{"compound": "tetragonal WO3", "space_group": "P4/ncc, #130", "lab value": "WO3 (P21/c): band gap 2.7 eV (indirect)", "method": "HSE06@PBE", "calculated band gap [eV]": 2.75}
{"compound": "AlGaN2", "space_group": "P3m1, #156", "method": "HSE06", "calculated band gap [eV]": 4.01}
{"compound": "WMoS4", "space_group": "Pm, #6", "system": "+0.75% biaxial strain in the (001) plane", "lab value": "unstrained WMoS4 (alloy, P63/mmc): band gap 1.4 eV (photoluminescence at ambient conditions)", "method": "GFN1-xTB (tight binding)", "calculated band gap [eV]": 1.30}
{"compound": "Ni8GeSi7", "space_group": "Pm", "method": "LAK", "calculated band gap [eV]": 0.00}